Simulation summary

Pb3BeS4 (space group #215) by r²SCAN -> average volume per atom 28.8 Å³/atom
BeGeSb2 (space group #122) by r2SCAN+D3(BJ) -> average volume per atom 24.9 Å³/atom
La3Rh2In2Ga (space group Amm2) by GGA-PBEsol -> average volume per atom 24.0 Å³/atom
Bi3Te2Se2 (space group C2/m) by r²SCAN -> average volume per atom 33.9 Å³/atom
α-Fe2O3 (space group #167) by rigid-ion Morse (force field) -> average volume per atom 9.5 Å³/atom; vs expt.: volume = 10.04 Å³/atom (diffraction)
HgZn3Cd6Se2Te8 (space group #6) by Stillinger-Weber (force field) -> average volume per atom 30.9 Å³/atom
ScIrBi (space group F-43m) by GGA-PBEsol -> average volume per atom 21.9 Å³/atom
AgInBi (space group Immm) by DFT-LDA -> average volume per atom 23.7 Å³/atom
Cu2AgCa2 (space group #15) by GGA-PBEsol -> average volume per atom 20.6 Å³/atom
Pd4La3SrAs4 (space group #12) by SevenNet-0 (machine-learned potential) -> average volume per atom 23.0 Å³/atom
Sr2TeI2 (space group #12) by MACE-MPA-0+D3(BJ) (machine-learned potential) -> average volume per atom 40.7 Å³/atom
LaSe2 (space group #14) by HSE -> average volume per atom 26.1 Å³/atom
AlMg3 (space group #69) by PET-MAD-S 1.6 (machine-learned potential) -> average volume per atom 20.6 Å³/atom
Y2TeSe (space group #194) by PET-MAD-S 1.6 (machine-learned potential) -> average volume per atom 26.5 Å³/atom
AlAuSe2 (space group #12) by MACE-MPA-0 (machine-learned potential) -> average volume per atom 23.5 Å³/atom
Sc3ZnS (space group Cmcm) by r²SCAN -> average volume per atom 20.0 Å³/atom
SnTaSc2Ba4O12 (space group #139) by r²SCAN -> average volume per atom 14.2 Å³/atom
RbLuO2 (space group P63/mmc) by r²SCAN -> average volume per atom 16.2 Å³/atom; vs expt.: RbLuO2 (R-3m): volume = 15.98 Å³/atom (diffraction)
Zr3Ir2AuAl3 (space group P-62m) by GGA-PBEsol -> average volume per atom 17.4 Å³/atom
CoPd3Se6 (space group R-3) by OFR2 -> average volume per atom 19.1 Å³/atom
Cu10Pt2PdCo (space group #6) by EAM (force field) -> average volume per atom 12.3 Å³/atom
LiBaP (space group P-6m2) by GGA-PBEsol -> average volume per atom 24.4 Å³/atom
Sn2CdPbTeSe3 (space group #47) by GGA-PBEsol -> average volume per atom 27.0 Å³/atom
AuAg (space group P-6m2) by EAM (force field) -> average volume per atom 16.8 Å³/atom